Calculated properties

BLYP predicts that a (11$\bar{2}$0)-oriented hexagonal Co$_2$AsI surface in P$\bar{6}$m2 (5.4-Å-thick slab) has a density of electronic states g(E) within roughly 0.2 eV on either side of the Fermi level of 0.811 states/eV per atom.
DFT (PBEsol) predicts that triclinic NaLi$_3$InVO$_6$ in P1 has a mean atomic volume of 12.2 Å^3/atom.
DFT (PBEsol) gives Pd substituting for Pt (next to 4 Ge, 4 Pt and 2 Si) in Pt3NiSiGe3 in Pm (8.33% Pd) a density of electronic states g(E) within roughly 0.4 eV on either side of the Fermi level of 0.310 states/eV per atom.
DFT (PBEsol) gives a Bi$_\text{Mo}$ center (site 1 of 2) in trigonal Ta$_2$Mo$_2$CN$_3$ in P3m1 (12.5% Bi-doped) an a-axis lattice constant of 2.950 Å, a c of 11.48 Å, a ⟨d⟩ from the doped site to its 6 NNs of 2.401 Å and a per-atom volume change ΔV/V$_0$ of 3.869 %.
DFT (PBE) predicts that a H$_\text{i}^{0}$ center in tetragonal HfZr$_3$O$_8$ in I$\bar{4}$2m (24-atom supercell, referenced to the pure elements) has a formation energy of 2.67 eV.
PET-OMat-S+D3(BJ) (machine-learned potential) gives rhombohedral BiSbS$_3$ in R3m an E$_{form}$ of -0.40 eV/atom.
AM05 gives a (001)-oriented orthorhombic cesium monosilicide surface in Cmcm (5.8-Å-thick slab) a density of electronic states g(E) within roughly 0.2 eV on either side of the Fermi level of 1.040 states/eV per atom.
hybrid DFT (HSE06) gives trigonal ScGe$_2$SbSe$_5$ in P3m1 a calculated E$_g$ of 1.00 eV.
PET-OMat-S (machine-learned potential) predicts that a nanosheet of monoclinic bismuth bromide in C2/m (1-layer-thick film) (remark: doubtful: it includes the strain energy of another functional's geometry) has an E$_{form}$ of -0.92 eV/atom.
PET-MAD-S 1.6 (machine-learned potential) gives an Al$_\text{As}$ center in cubic V$_6$SiAs in Pm$\bar{3}$ (1 of 4 replaced) a substitution energy of 1.50 eV.
DFT (PBE) gives SrHfO3 in Imma an E$_{form}$ of -3.33 eV/atom. Experiment gives SrHfO3 (Pnma) a formation enthalpy of -1784 kJ/mol (298 K, Kubaschewski's thermochemical tables).
DFT (r2SCAN) gives a (10$\bar{1}$0)-oriented delta′-niobium nitride surface (5.1-Å-thick slab) a mean nearest-neighbour (NN) spacing of 2.136 Å, a slab thickness d between the centres of the outermost atoms of 3.820 Å and a closest atom–atom distance of 2.119 Å.
SevenNet-l3i5 (machine-learned potential) gives a (11$\bar{2}$0)-oriented rhombohedral scandium aluminate surface in R$\bar{3}$ (7.5-Å-thick slab) a surface energy per unit area of 1.38 J m⁻².
DFT (PBEsol) predicts that a (100)-oriented tetragonal strontium magnesium tungstate surface (5.6-Å-thick slab) has a surface energy per unit area of 1.16 J m⁻².
rigid-ion Morse (force field) predicts that tetragonal SnGeO$_4$ in I4$_1$md has a mean atomic volume of 10.7 Å^3/atom.
DFT (PBE) predicts that the (11-20) surface of TaWC in P3m1 (7.7 Å film) (remark: doubtful: it includes the strain energy of another functional's geometry) has a surface energy per unit area of 3.57 J m⁻².
DFT (PBE) gives a sheet of HfZrSe6 a highest zone-center phonon frequency of the computed cell of 290.7 1/cm and an enthalpy of mixing from the two-dimensional end members ZrSe$_3$ and HfSe$_3$ of the same structure type of 0.395 meV per atom.
DFT (PBE) gives a (001)-oriented orthorhombic WMo$_2$Si$_6$ surface in C222 (6.6-Å-thick slab) a surface energy per unit area of 1.99 J m⁻².
DFT (PBE) gives a (11$\bar{2}$0)-oriented trigonal Si$_2$GeSn surface in P3m1 (H-terminated 4.1 Å slab) a calculated minimum vertical band gap of 2.644 eV.
DFT (LDA) predicts that a (100)-oriented tetragonal Ga$_3$As$_2$P surface in I$\bar{4}$m2 (4.0-Å-thick slab) (remark: doubtful: it includes the strain energy of another functional's geometry) has a surface energy per unit area of 0.70 J m⁻².
DFT (LDA) predicts that a Te$_\text{I}$ center in orthorhombic antimony sulfoiodide in Pnma (1 of 8 replaced) (remark: doubtful: it includes the strain energy of another functional's geometry) has a substitution energy of 1.89 eV.
PBE0 predicts that In2TaVO8 in Amm2 (remark: doubtful: it includes the strain energy of another functional's geometry) has a mixing energy relative to InVO$_4$ and InTaO$_4$ in the Cmcm structure of 9.896 meV per atom.
DFT (r2SCAN) predicts that a V$_\text{Al}^{0}$ center in orthorhombic In$_2$AlP$_2$As in Imm2 (30-atom supercell, referenced to the pure elements) has a formation energy of 5.10 eV.
DFT (r2SCAN) gives monoclinic In$_2$SbGa$_6$Al$_3$P$_{12}$ in C2 (remark: doubtful: the cell and its end members may not have kept one structure) a mixing energy relative to InGa$_2$AlP$_4$ and SbGa$_2$AlP$_4$ in the Amm2 structure of 14.19 meV per atom.
HSEsol gives a nanosheet of tungsten ditelluride an EA of 3.39 eV.
DFT (PBEsol) gives a (10$\bar{1}$0)-oriented wurtzite indium nitride surface in P6$_3$mc (9.2-Å-thick slab) an EA of 4.84 eV. In experiments on InN (P63mc), the electron affinity is 5.8 eV (approximate value).
DFT (PBE) gives a (001)-oriented monoclinic hafnium titanate surface in P2/c (10.2-Å-thick slab) a surface energy per unit area of 1.06 J m⁻².
DFT (PBEsol) gives a nanosheet of nickel oxide a magnetization M of 0.54 μ_B/atom.
DFT (LDA) gives As substituting for Sn in hexagonal diamond Sn in P63/mmc (6.25% As) an a-axis lattice constant of 4.544 Å, a c of 7.407 Å, a ⟨d⟩ from the doped site to its 4 NNs of 2.720 Å and a per-atom volume change ΔV/V$_0$ of -1.778 %.
PBE+D3(BJ) predicts that β-bismuth monoiodide in C2/m has an a-axis lattice constant of 14.56 Å, a lattice parameter b of 4.372 Å and a c of 10.48 Å. In experiments on it, a = 14.359, b = 4.423, c = 10.481 Å (single crystal, 302 K, single-crystal X-ray diffraction, on the paper's own axes).
PET-OMat-S (machine-learned potential) gives tetragonal Cs$_2$LiInCl$_6$ in P4/mmm a mean atomic volume of 30.6 Å^3/atom. In experiments on Cs2LiInCl6 (R-3m), the volume is 28.02 Å³/atom (diffraction).
DFT (r2SCAN) gives a (010)-oriented monoclinic W$_2$MoGeSi$_5$ surface in Cm (6.8-Å-thick slab) a density of electronic states g(E) within roughly 0.2 eV on either side of the Fermi level of 0.665 states/eV per atom.